compound, space group, system, functional, remark, result, measured
Pb2CdBi2, "I4/mmm, tetragonal", -, hybrid DFT (HSE06), doubtful: it relaxed to a cell whose proportions differ from the given one's by over 8%, calculated Eg 0.00 eV, -
Nb2MoIr3Co6, "Pmmm, orthorhombic", +2.4% isotropic strain within the (001) plane, DFT (PBEsol), -, net magnetic moment μ 0.07 μ_B/atom, -
Co6Sn5Al, Cmmm, -, DFT (PBEsol), -, mean atomic volume 14.3 A^3/atom, -
LaTlInBiSe4, P2/m, -, DFT (r2SCAN), -, a-axis lattice constant 7.514 Å; unit-cell parameter b 4.331 Å; c 8.039 Å; ρ 6.565 g/cm³; average nearest-neighbor distance 3.064 Å; β angle of the conventional unit cell 108.1 deg, -
SrMgSCl2, "P2/m, monoclinic", -, SOGGA11-X, -, calculated minimum direct band gap 6.029 eV, -
Pb5ZnSe3Te3, "P3m1, trigonal", -, DFT (r2SCAN), -, mean atomic volume 30.9 A^3/atom, -
ordered RbK0.5Na0.5CuSb, "Pm, monoclinic", lattice parameters set to Rb2KNaCu2As2 values, hybrid DFT (HSE06), -, average nearest-neighbor distance 2.920 Å; mean Sb-site bond distance (CN = 2) 2.483 Å, -
BaAlGeH, "P3m1, trigonal", uniaxially strained by +0.5% along [0001], DFT (LDA), -, mean atomic volume 20.2 A^3/atom, "unstrained BaAlGeH (P3m1): volume 21.32 Å³/atom (300 K, diffraction)"
MgCl2, "Fm-3m, cubic", -, DFT (r2SCAN), -, calculated Eg 4.15 eV, MgCl2 (R-3m): band gap 9.2 eV
Ti7Mo6, "R-3m, rhombohedral", +0.75% isotropic strain within the (0001) plane, MACE-MPA-0 (machine-learned potential), -, mean atomic volume 17.0 A^3/atom, -
BaNi2HfO6, "R-3c, rhombohedral", -, PBE+U, -, "calculated k-mesh bandgap (can be wider than the actual bandgap, values under 0.1 eV given as 0) 0.00 eV", -
NbCo2, "P63/mmc, hexagonal", -3% isotropic strain within the (10-10) plane, DFT (PBEsol), -, DOS within ~0.4 eV of EF 1.389 states/eV per atom; near-EF spin polarization -6.46 %; largest atomic spin magnetic moment 0.646 μB; mean in-plane normal stress in the tension-positive convention -15.82 GPa, -
Y4S3O4, "Amm2, orthorhombic", P = 1.5 GPa, DFT (r2SCAN), -, electron effective mass 0.37 mₑ, -
CuPdAu7, "P312, trigonal", -, EAM (force field), -, mean atomic volume 16.2 A^3/atom, -
C6H8N10O10, "P-1, triclinic", -0.5% isotropic strain within the (001) plane, optB88-vdW, -, calculated minimum direct band gap 2.541 eV, -
YBiO4, "I41/amd, tetragonal", -, MGGAC, -, electron effective mass 0.33 mₑ, -